Calculations on orthorhombic B3N2P [#44] with PET-MAD-S 1.6 (machine-learned potential) yield a shear modulus (Hill average) of 231.3 GPa and a Young's modulus (Hill average) of 532.7 GPa.
With DFT (PBE), we obtain for B2 PtTi (9 GPa) a density of states within about 0.2 eV of the Fermi level of 1.380 states/eV per atom and a mean Fermi velocity of 4.017 10⁵ m/s.
Calculations on monoclinic Zn3HgSe4 [#8] (in the HgZn3S4 lattice) with DFT (PBEsol) (remark: doubtful: the cells may differ in a second way, such as a distortion that only some of them made, so their differences needn't come from the stated change) yield a mean distance to the nearest neighbour of 2.355 Å and a mean distance from the Se site to its 4 nearest neighbours of 2.396 Å.
With r²SCAN+rVV10, we obtain for rhombohedral RuPbAs2 [#160] a density of states within about 0.2 eV of the Fermi level of 0.770 states/eV per atom and a mean Fermi velocity of 3.935 10⁵ m/s.
With Stillinger-Weber (force field), we obtain for 2H-zinc monosulfide (under biaxial strain of +1.2% in the (0001) plane) an energy relative to the unstrained cell of 1.671 meV/atom and a mean in-plane stress, positive in tension of 1.106 GPa.
Calculations on rhombohedral ZnMgO2 [#166] with DFT (LDA) yield a calculated band gap of 2.5 eV. In experiments on ZnMgO2 (alloy, P63mc), the band gap is 4.5 eV (film).
With DFT (PBE), we obtain for rhombohedral Nb4TiC2N3 [#166] (5 GPa) a volume of 11 Å³/atom.
Calculations on monoclinic SnGeSi4O12 [#5] (under biaxial strain of -2.4% in the (001) plane) with RPBE yield a mean electron mass of 0.80 m_e.
With DFT (PBEsol), we obtain for orthorhombic In2TeS [#69] (under biaxial strain of +1% in the (001) plane) a volume of 28 Å³/atom.
Calculations on tetragonal Sc2InN3 [#139] with DFT (PBE) yield an elastic constant C33 of 300.9 GPa, an elastic constant C44 of 133.5 GPa, a Poisson's ratio (Hill average) of 0.227, a longitudinal speed of sound in a polycrystal of 7.827 km/s, a transverse speed of sound in a polycrystal of 4.650 km/s and an elastic Debye temperature of 668.2 K.
Calculations on tetragonal NiSrBaAsO6 [#129] with rSCAN (remark: doubtful) yield a density of states within about 0.4 eV of the Fermi level of 0.246 states/eV per atom.
Calculations on hexagonal yttrium monoaluminate with HSE06@PBE yield a calculated band gap of 5.4 eV.
With revPBE, we obtain for trigonal Pb6S5Se [#164] (under biaxial strain of +4.5% in the (0001) plane, other dimensions fixed) a calculated smallest direct gap of 0.747 eV.
With WC, we obtain for LaZn2 [P6/mmm] (+0.75% shear strain between [1-100] and [0001]) a density of states within about 0.2 eV of the Fermi level of 0.825 states/eV per atom and a mean Fermi velocity of 4.032 10⁵ m/s.
Calculations on orthorhombic Pt3Ru7 [#38] (uniaxially strained by -2.4% along [001]) with DFT (PBEsol) yield a lattice constant a of 4.337 Å, a lattice constant b of 2.739 Å, a lattice constant c of 23.00 Å, a density of 15.71 g/cm³, a mean distance to the nearest neighbour of 2.645 Å and a shortest distance from Pt to its first shell of neighbours of 2.660 Å.
With rev-vdW-DF2, we obtain for trigonal Ge2SbGaTe5 [#156] (under biaxial strain of -1.5% in the (0001) plane) a strain normal to the (0001) plane of 1.617 %.
With PET-OMAD-S (machine-learned potential), we obtain for orthorhombic Nb3CB2 [#38] (remark: without LO-TO splitting) a top optical phonon of 1045 cm-1.
With DFT (PBEsol), we obtain for hexagonal MgLi7 [#187] (under biaxial strain of +2.4% in the (0001) plane) a lattice constant a of 6.221 Å.
With DFT (LDA), we obtain for wurtzite CdS [P63mc] a volume of 24 Å³/atom. In experiments on it, the volume is 25.12 Å³/atom (diffraction).
Calculations on trigonal CaMg2AsBi [#156] with PET-OMAD-S (machine-learned potential) yield an elastic constant C44 of 31.88 GPa.
Calculations on HfGeO4 [P-421m] with DFT (PBEsol) yield a volume of 11 Å³/atom. In the lab, HfGeO4 (I41/a) shows a volume of 10.34 Å³/atom (diffraction).
Calculations on tetragonal SiGeO4 [#113] with SevenNet-0 (machine-learned potential) yield a volume of 9 Å³/atom.
Calculations on orthorhombic Ru3TiO8 [#71] (under biaxial strain of +0.8% in the (001) plane) with DFT (PBE) yield a calculated band gap of 0.0 eV.
With DFT (r2SCAN), we obtain for ZrTiO4 [C2/m] a volume of 13 Å³/atom.